| formula | space group | system | expt. | functional | remark | result |
|---|---|---|---|---|---|---|
| O1-nickel(IV) oxide | P-3m1 | P_O center, site fraction 1/18 | - | r2SCAN+D3(BJ) | doubtful | lattice constant c 4.256 Å; change in volume per atom -0.640 % |
| Ta2VO6 | P42/mnm | Ge substituting for O (site 1 of 2), 1 in 24 | - | DFT (r2SCAN) | not the ground state | lattice constant c 9.220 Å; mean distance from the doped site to its 3 nearest neighbours 2.292 Å; change in volume per atom 2.252 % |
| MoSi2-type Au2Al | I4/mmm | - | - | DFT (r2SCAN) | doubtful | lattice constant c 8.829 Å |
| PtSSe | R-3m | I substituting for Se, 1 in 8 | - | r2SCAN+D3(BJ) | doubtful | lattice constant c 32.08 Å |
| TiC2O6 | P21/c | B_C center, with 25% boron | - | hybrid DFT (HSE06) | doubtful: two programs disagree under PBEsol | lattice constant c 7.059 Å |
| CaSb2O4 | C2/m | - | - | DFT-PBEsol | doubtful | lattice constant c 6.394 Å |
| ordered In0.5Ga0.5Te | P3m1 | Tl_In center (site 1 of 4), with 25% thallium | - | HSE06+D3 | doubtful: two programs disagree under rev-vdW-DF2 | lattice constant c 35.40 Å |
| Pb2Ta15O32 | R-3 | - | - | DFT (r2SCAN) | doubtful: two programs disagree under PBEsol | lattice constant c 35.57 Å |
| scheelite zirconium orthogermanate | - | Se_Ge center, site fraction 1/4 | - | DFT (r2SCAN) | - | lattice constant c 10.57 Å; mean distance from the doped site to its 4 nearest neighbours 1.869 Å; change in volume per atom 2.101 % |
| BaCeI4 | C2/c | La_Ba center, site fraction 1/4 | - | DFT-PBEsol | doubtful | lattice constant c 7.347 Å |
| zirconium(IV) molybdate | C2/m | - | - | DFT-PBEsol | doubtful | lattice constant c 6.218 Å |
| CaSnN2 | R-3m | - | - | DFT (r2SCAN) | doubtful: two programs disagree under PBEsol | lattice constant c 16.58 Å |
| ScCoSn4 | Fmmm | Rh_Co center, site fraction 1/4 | - | DFT (r2SCAN) | - | lattice constant c 12.75 Å; mean distance from the doped site to its 8 nearest neighbours 2.778 Å; change in volume per atom 1.090 % |
| YSi2 | P6/mmm | Ir substituting for Si, 3.12% Ir | - | DFT (r2SCAN) | - | lattice constant c 4.010 Å; mean distance from the doped site to its 3 nearest neighbours 2.298 Å; change in volume per atom -0.202 % |
| BaCu2O2 | I41/amd | Pb_Cu center, site fraction 1/12 | - | DFT (r2SCAN) | - | lattice constant c 10.01 Å; mean distance from the doped site to its 2 nearest neighbours 2.439 Å; change in volume per atom 4.368 % |
| sulphur | P32 | Pt_S center (site 1 of 2), site fraction 1/27 | - | r2SCAN+D3(BJ) | - | lattice constant c 4.344 Å; mean distance from the doped site to its 2 nearest neighbours 2.311 Å; change in volume per atom -2.448 % |
| Sn2Ge3S2Se3 | Cm | Ga_Ge center (site 1 of 3), site fraction 1/9 | - | DFT-PBEsol | doubtful | lattice constant c 16.42 Å |
| La6MoO12 | R-3 | P substituting for O (next to 4 La), 1 in 24 | - | hybrid DFT (HSE06) | - | lattice constant c 10.12 Å; mean distance from the doped site to its 4 nearest neighbours 2.888 Å; change in volume per atom 7.560 % |
| C3N | Cmmm | - | - | rVV10 | doubtful | lattice constant c 6.316 Å |
| 6R-tantalum(IV) sulfide | - | Mn_Ta center (site 1 of 2), site fraction 1/8 | - | r2SCAN+rVV10 | doubtful | lattice constant c 35.86 Å; change in volume per atom 0.982 % |
| anatase titania | - | Se_O center, site fraction 1/20 | - | hybrid DFT (HSE06) | - | lattice constant c 9.613 Å; mean distance from the doped site to its 3 nearest neighbours 2.409 Å; change in volume per atom 5.842 % |
| Cr2Ga | I4/mmm | - | - | DFT (r2SCAN) | doubtful | lattice constant c 8.459 Å |
| Pd12CuIn3 | P4/mmm | Cd_Pd center (site 1 of 5), site fraction 1/24 | - | DFT (r2SCAN) | doubtful | lattice constant c 15.39 Å |
| CuPN2 | I-42d | Ge_N center, with 25% germanium | - | DFT (r2SCAN) | - | lattice constant c 7.871 Å; mean distance from the doped site to its 2 nearest neighbours 2.338 Å; change in volume per atom 27.94 % |
| mercuric telluride | P3221 | Na_Hg center, site fraction 1/12 | - | DFT (r2SCAN) | doubtful: two programs disagree under PBEsol | lattice constant c 10.41 Å |
| Pd4In3 | R-3 | Zn_In center, site fraction 1/12 | - | DFT (r2SCAN) | - | lattice constant c 5.584 Å; mean distance from the doped site to its 14 nearest neighbours 2.943 Å; change in volume per atom -1.539 % |
| CdSb2Se4 | C2/m | Bi_Sb center, site fraction 1/12 | - | r2SCAN+D3(BJ) | doubtful | lattice constant c 7.443 Å |
| YVGe | P4/nmm | - | - | DFT-PBEsol | doubtful | lattice constant c 7.596 Å |
| scheelite strontium tungsten oxide | I41/a | Hf_W center, with 25% hafnium | - | DFT (r2SCAN) | - | lattice constant c 11.68 Å; change in volume per atom -0.862 % |
| Ni3O4 | I41/amd | B substituting for O, 1 in 16 | - | DFT-PBEsol | doubtful | lattice constant c 8.060 Å; change in volume per atom 3.292 % |
| orthorhombic vanadia | Pmmn | - | a = 3.545, b = 11.498, c = 4.345 Å (diffraction, on the paper's own axes) | DFT (r2SCAN) | doubtful | lattice constant c 4.371 Å |
| Sr2Au3Zn4Al | C222 | - | - | DFT (r2SCAN) | - | lattice constant c 11.27 Å |